{"compound": "WMoP3N", "space_group": "Cm", "method": "r2SCAN meta-GGA", "formation energy [eV/atom]": -0.31}
{"compound": "Mg4As2O9", "space_group": "P-3", "system": "P = 6 GPa", "method": "DFT (PBE)", "cell volume per atom [A^3/atom]": 9.8}
{"compound": "VTa2N3", "space_group": "P-6m2", "method": "SevenNet-0 (machine-learned potential)", "elastic stiffness constant C44 [GPa]": 73.34, "ν (Hill average)": 0.335, "longitudinal wave speed cL in a polycrystal [km/s]": 6.370, "vt (polycrystal) [km/s]": 3.171, "Debye temperature from elastic wave velocities [K]": 484.2}
{"compound": "Ta2O5", "space_group": "Cm", "method": "DFT-LDA", "conduction-band effective mass [m_0]": 2.43}
{"compound": "PAsO4", "space_group": "Pnma", "system": "(100) biaxial strain, ε = -1%", "method": "rev-vdW-DF2", "strain energy [meV per atom]": 1.382, "avg. in-plane stress (+ = tension) [GPa]": -1.504}
{"compound": "CaCr4S8", "space_group": "R-3m", "system": "collinear AFM, moments changing sign from one (10-10) plane to the next", "method": "HSEsol", "net magnetic moment μ [μ_B/atom]": 0.02}
{"compound": "NbWCo4", "space_group": "F-43m", "system": "uniaxial strain ε = -3% along [001]", "method": "DFT (PBEsol)", "remark": "doubtful", "maximum site-projected spin moment [Bohr magnetons]": 0.082}
{"compound": "layered LiMoO2", "space_group": "R-3m", "method": "DFT (PBEsol)", "mean density of states in a window of roughly ±0.2 eV centred on EF [states/eV per atom]": 0.248, "⟨vF⟩ [10⁵ m/s]": 6.752}
{"compound": "wurtzite cadmium oxide", "method": "revPBE+D3(BJ)", "remark": "doubtful", "elastic stiffness constant C44 [GPa]": 15.58, "ν (Hill average)": 0.430, "longitudinal wave speed cL in a polycrystal [km/s]": 4.165, "vt (polycrystal) [km/s]": 1.458, "Debye temperature from elastic wave velocities [K]": 192.7, "expt.": "CdO (NaCl type, Fm-3m): Debye temperature = 255 K (298 K, diffraction, X-ray Debye-Waller factors)"}
{"compound": "HfSSe", "space_group": "P3m1", "method": "MACE-MPA-0+D3(BJ) (machine-learned potential)", "elastic stiffness constant C44 [GPa]": 9.99}
{"compound": "K3BiNb2O9", "space_group": "P4mm", "method": "PET-OMAD-S (machine-learned potential)", "cell volume per atom [A^3/atom]": 13.4}
{"compound": "Cs3LuBr6", "space_group": "Fm-3m", "system": "P = 1 GPa", "method": "DFT (PBEsol)", "cell volume per atom [A^3/atom]": 41.4}
{"compound": "face-centered cubic aluminum", "method": "DFT (PBEsol)", "density [g/cm^3]": 2.768, "unit-cell parameter a [angstrom]": 4.016, "expt.": "density = 2.7 g/cm³ (cubic, 293 K), a = 4.05 Å"}
{"compound": "Ta2NbSi6", "space_group": "C222", "system": "(001) biaxial strain, ε = +1%", "method": "r2SCAN meta-GGA", "mean density of states in a window of roughly ±0.2 eV centred on EF [states/eV per atom]": 0.306, "strain energy [meV per atom]": 3.608, "avg. in-plane stress (+ = tension) [GPa]": 4.034}
{"compound": "Ir4CoAl3", "space_group": "P3m1", "method": "PET-OMat-S (machine-learned potential)", "formation energy [eV/atom]": -0.41}
{"compound": "rhombohedral aluminum carbide", "system": "(0001) biaxial strain, ε = -1.6%", "method": "DFT (PBE)", "conduction-band effective mass [m_0]": 0.34}
{"compound": "molybdenum diselenide", "system": "two-dimensional structure", "method": "HSE06 hybrid DFT", "theoretical electronic band gap [eV]": 2.10}
{"compound": "Janus SnSSe", "system": "P = 1 GPa", "method": "PBE+D3(BJ)", "unit-cell parameter a [angstrom]": 3.740, "c-axis lattice parameter [angstrom]": 5.772, "density [g/cm^3]": 5.457, "average distance from each atom to its closest neighbor [angstrom]": 2.636, "minimum distance from Sn to its nearest neighbors [angstrom]": 2.608, "longest center-to-vertex distance in the Sn coordination polyhedron [angstrom]": 2.693}
{"compound": "ordered ScGa0.5Al0.5O3", "space_group": "Cm", "method": "MACE-MPA-0 (machine-learned potential)", "remark": "without LO-TO splitting", "highest-frequency Γ mode without LO–TO splitting [cm^-1]": 743}
{"compound": "spinel iron chromite", "system": "(001) biaxial strain, ε = -1%", "method": "MACE-MPA-0 (machine-learned potential)", "cell volume per atom [A^3/atom]": 11.1, "expt.": "unstrained FeCr2O4 (Fd-3m): volume = 10.50 Å³/atom (diffraction)"}
{"compound": "CaCo3Mn4O12", "space_group": "Im-3", "method": "PBE+U", "theoretical gap between occupied and unoccupied bands at the sampled k-points (may overestimate the band gap, reported as 0 below 0.1 eV) [eV]": 0.00}
{"compound": "ordered Sn0.25Ge0.25Si0.5O2", "space_group": "Pm", "system": "(010) biaxial strain, ε = -1%", "method": "DFT (PBE)", "strain energy [meV per atom]": 2.551, "avg. in-plane stress (+ = tension) [GPa]": -4.091}
{"compound": "CaHgCl4", "system": "two-dimensional structure", "method": "PBE+D3(BJ)", "conduction band minimum below the vacuum level [eV]": 5.30}
{"compound": "Zr5C2N3", "space_group": "R-3m", "system": "-3% biaxial strain in the (0001) plane", "method": "DFT (PBEsol)", "mean density of states in a window of roughly ±0.2 eV centred on EF [states/eV per atom]": 0.246, "strain energy [meV per atom]": 37.36, "avg. in-plane stress (+ = tension) [GPa]": -16.77}
{"compound": "zincblende gallium arsenide", "space_group": "F-43m", "system": "(001) biaxial strain, ε = -1.6%", "method": "DFT (PBE)", "strain energy [meV per atom]": 4.437, "avg. in-plane stress (+ = tension) [GPa]": -1.807}
{"compound": "YNi2B", "space_group": "P6222", "method": "DFT (PBE)", "net magnetic moment μ [μ_B/atom]": 0.00}
{"compound": "ordered Cd0.2Mg0.8S0.8Te0.2", "space_group": "R3m", "system": "(0001) biaxial strain, ε = -1%", "method": "DFT (PBE)", "strain energy [meV per atom]": 1.546, "avg. in-plane stress (+ = tension) [GPa]": -0.918}
{"compound": "ordered Hf0.5Zr0.5S2", "space_group": "P2/m", "system": "+2% biaxial (100) strain at constant perpendicular cell length", "method": "SevenNet-0+D3(BJ) (machine-learned potential)", "strain energy [meV per atom]": 8.956, "avg. in-plane stress (+ = tension) [GPa]": 3.191}
{"compound": "CoNiGeSi", "space_group": "P21", "system": "uniaxial strain ε = +1.2% along [100]", "method": "DFT (PBE)", "mean density of states in a window of roughly ±0.2 eV centred on EF [states/eV per atom]": 0.477, "strain energy [meV per atom]": 0.839, "stress along the uniaxial loading direction (positive for tension) [GPa]": 1.867}
{"compound": "antimony trisulfide", "system": "two-dimensional structure", "method": "DFT (PBEsol)", "theoretical min. direct gap [eV]": 1.269}
{"compound": "BaLu2Ti", "space_group": "P-6m2", "system": "at the lattice parameters of BaLu2Zr", "method": "rSCAN", "mean density of states in a window of roughly ±0.2 eV centred on EF [states/eV per atom]": 1.135, "⟨vF⟩ [10⁵ m/s]": 2.803}
{"compound": "ordered CuIn0.5Al0.5O2", "space_group": "P2/m", "method": "revPBE", "theoretical min. direct gap [eV]": 1.224}